DFT results

Cu2CoSiSe4 [I-42m]; DFT-PBEsol; V/N 20.0 Å^3/atom
BaAg2SiSe3S [Cm]; DFT-r2SCAN; V/N 25.5 Å^3/atom
In2Se [Cmcm, No. 63]; r2SCAN+SOC; V/N 26.7 Å^3/atom
SiGe [C2/m]; DFT-PBEsol; V/N 21.3 Å^3/atom
LaAgZnGa2 [I-4m2, No. 119]; DFT-PBEsol; V/N 19.7 Å^3/atom
MoReS3Te [P3m1, No. 156]; rVV10; V/N 20.0 Å^3/atom
SnO2 [Pbca, No. 61], (001) biaxial strain, ε = +1%; r2SCAN+rVV10; V/N 11.0 Å^3/atom [experimental value: unstrained SnO2 (P42/mnm): volume 11.91 Å³/atom (diffraction)]
MgCdHg2Se4 [Pm, No. 6]; r2SCAN+D3(BJ)-ATM; V/N 28.2 Å^3/atom
Ba3SrHf2SeS7 [P1, No. 1]; MACE-MPA-0 (machine-learned potential); V/N 31.4 Å^3/atom
Mg5S4Te [I-4m2, No. 119], (001) biaxial strain, ε = +2%; SG4; V/N 24.4 Å^3/atom
Tl2GeS [I-42d, No. 122]; DFT (LDA); V/N 29.0 Å^3/atom
Pb3Cd2SeTe4 [R-3m]; DFT (LDA); V/N 28.8 Å^3/atom
Cd3TiRh4 [P4/mmm, No. 123]; DFT-r2SCAN; V/N 15.8 Å^3/atom
Nb2PtPd [P4/mmm, No. 123]; rSCAN; V/N 16.1 Å^3/atom
Li2MgCl4 [Cmmm, No. 65]; PET-OMat-S (machine-learned potential); V/N 20.0 Å^3/atom
YOs2Si2 [I4/mmm]; PET-OMAD-S (machine-learned potential); V/N 16.4 Å^3/atom
GeNH6F [R3m, No. 160]; PBEsol+D3; V/N 9.7 Å^3/atom
HfSn2O6 [P-31m, No. 162], -1.2% [0001] uniaxial strain; LC-ωPBE; V/N 11.9 Å^3/atom
HgZnS2 [Pna21, No. 33]; optB88-vdW; V/N 23.5 Å^3/atom
HfZr3C4 [I4/mmm, No. 139]; DFT-HSE06; V/N 12.8 Å^3/atom
ThOsH6 [R-3m, No. 166], pressurized to 2 GPa; PBEsol+SOC; V/N 8.2 Å^3/atom
TiCoRuCu [F-43m]; DFT-r2SCAN; V/N 12.9 Å^3/atom
Al3GaC2O2 [Fmm2, No. 42], -0.8% [010] uniaxial strain; r2SCAN+SOC; V/N 11.4 Å^3/atom
Ca3VO4 [P2/c, No. 13]; DFT-HSE06; V/N 12.7 Å^3/atom
GeCu3 [P63/mmc]; HSEsol; V/N 12.3 Å^3/atom
GeSi6C [P3m1]; DFT-PBEsol; V/N 17.7 Å^3/atom
NbTa3Ru2 [Amm2, No. 38]; DFT-r2SCAN; V/N 16.4 Å^3/atom
AuPbAs [P3m1, No. 156]; TM; V/N 23.4 Å^3/atom
WO3 [P-421m, No. 113], (001) biaxial strain, ε = -1.5%; DFT-PBEsol (remark: doubtful: the cell's symmetry or starting geometry may have kept it from a lower structure); V/N 13.8 Å^3/atom [experimental value: unstrained WO3 (P21/c): volume 13.22 Å³/atom (diffraction)]
Mg3HgZn2Te6 [P3m1]; PET-OMat-S+D3(BJ) (machine-learned potential); V/N 31.7 Å^3/atom
BeCu2GeS4 [I-42m, No. 121]; HSE12; V/N 17.2 Å^3/atom
MgBeSe2 [I-42d]; SG4; V/N 20.9 Å^3/atom